DFT-r2SCAN predicts that Ca2BC2N2(CN) (Imm2, #44) has an enthalpy of formation of -0.35 eV atom⁻¹.
r2SCAN+D4 predicts that (PI3)(P4O9) (R3m, #160) has an atomic volume of 22.3 Å³ per atom.
r2SCAN+U predicts that V4OF6 (P4/mmm) has a net spin moment of 0.00 μB per atom.
r2SCAN+rVV10 gives KBa2Cu3As3 (P-62m, #189) a net spin moment of 0.00 μB per atom.
DFT-r2SCAN predicts that HfSCl (Pmmn, #59) has a theoretical Eg of 0.00 eV.
r2SCAN+rVV10 gives Ba3Ir2O9 (R-3m, #166) a net spin moment of 0.00 μB per atom.
r2SCANh gives Li3Al3Se4S2 (Fdd2) an atomic volume of 21.9 Å³ per atom.
DFT-r2SCAN gives ruthenium monophosphide (Pnma, #62) a largest local moment of 0.25 μ_B, a saturation magnetic polarisation Js of 0.00 T, a Fermi-level spin polarization magnitude of 0.0 % and an energy by which FM order is favored over the best competing order of -8 meV per magnetic atom.
DFT-r2SCAN predicts that LiMg2H5 (Cmcm, #63) has an atomic volume of 10.8 Å³ per atom.
DFT-r2SCAN predicts that molybdenum mononitride (R3m, #160) has an enthalpy of formation of -0.43 eV atom⁻¹. When MoN (phase not stated) is measured, the formation enthalpy is -70 kJ/mol.
r2SCAN+rVV10 gives KMo4O12 (Cmm2) an atomic volume of 15.4 Å³ per atom.
DFT-r2SCAN predicts that A15 V3Au (Pm-3n) has a largest local moment of 1.15 μ_B, a saturation magnetic polarisation Js of 0.00 T, a Fermi-level spin polarization magnitude of 0.0 % and an energy by which FM order is favored over the best competing order of -40 meV per magnetic atom.
r2SCAN+U gives iron(II) oxide (P-1, #2) a largest local moment of 3.57 μ_B, a saturation magnetic polarisation Js of 0.05 T, a Fermi-level spin polarization magnitude of 80 % and an energy by which FM order is favored over the best competing order of -37 meV per magnetic atom. Measurements on FeO (Fm-3m) find an ordered moment of 4.03 μB (for Fe, for the composition Fe₀.₉₉O, at 8 K, by neutron diffraction, on a powder).
r2SCAN+U predicts that kalsilite-type KFeSiO4 has an atomic volume of 15.4 Å³ per atom.
DFT-HSE06 predicts that cesium silver bismuth bromide (Fm-3m, #225) has a theoretical Eg of 2.14 eV. In the lab, Cs2AgBiBr6 (Fm-3m) shows a band gap of 2.19 eV (double perovskite).
a test of r2SCAN+U's magnetic order (no splitting calculated) gives MnSbO4 (I4_1md, #109) an average altermagnetic spin splitting (HSE06) of 0.000 eV.
r2SCAN+U gives Na2VIO7 (P-1, #2) a net spin moment of 0.00 μB per atom.
DFT-r2SCAN predicts that Rb2Li4UO6 (P-3m1, #164) has a D_calc of 4.86 g cm⁻³, an energy above the convex hull of competing phases of 148 meV atom⁻¹ and a cohesion energy of 4.63 eV atom⁻¹.
DFT-r2SCAN predicts that Na2FeAgAs2 (P-4m2, #115) has a net spin moment of 0.00 μB per atom.
r2SCAN+U+rVV10 gives FeBr2F (C2/c, #15) an atomic volume of 22.7 Å³ per atom.
a Pourbaix diagram (r2SCAN, with tabulated energies of ions and oxides) gives TlScO2 (R-3m, #166) a peak proportion of atoms other than oxygen and hydrogen passing into solution or the gas phase in the −0.7 to 0.7 V window at pH 1 of 100 %, a volume ratio of oxygen-containing solid products to the parent phase at its least stable potential between −0.7 and 0.7 V at pH 1 of 0.0 and a worst-case Pourbaix instability (pH = 1, E = −0.7 to 0.7 V) of 0.53 eV atom⁻¹.
DFT-HSE06 predicts that SiN2 (Pa-3) has a theoretical Eg of 6.73 eV.
DFT-r2SCAN predicts that LuPuO4 (P4/mmm, #123) has an enthalpy of formation of -3.45 eV atom⁻¹.
DFT-r2SCAN predicts that NpTi2O6 (C2/m, #12) has a V_avg (vs. Li, lower cutoff 0.05 V) of 0.45 V, a Li storage capacity down to 0.05 V of 667 mAh/g and a volumetric change when discharged against lithium to a 0.05 V cut-off of 62 %.
r2SCAN+D4 predicts that SbSCl7 (P-1, #2) (species: H2O) has a negative of the reaction energy for H2O uptake of 1.00 eV per molecule and a gravimetric H2O uptake in the first step of 9.2 %.
HSE06+D3 gives CsVI3 (P6_3/mmc, #194) a net spin moment of 0.00 μB per atom.
DFT-PBE predicts that Sc2RuAl (Fm-3m) has a net spin moment of 0.00 μB per atom.
DFT-r2SCAN predicts that SrRhF6 (R-3) has a D_calc of 4.08 g cm⁻³ and a cohesion energy of 4.24 eV atom⁻¹.
DFT-HSE06 gives AgHgSBr (Pmma, #51) a theoretical lowest direct bandgap of 2.68 eV.
r2SCAN+rVV10 gives VFeRuSi (F-43m) an atomic volume of 12.1 Å³ per atom.
DFT-HSE06 gives Cu3ScS3 (R-3, #148) an enthalpy of formation of -0.97 eV atom⁻¹.
r2SCAN+U predicts that Cr2ClF5 (I4_1md, #109) has an enthalpy of formation of -2.73 eV atom⁻¹.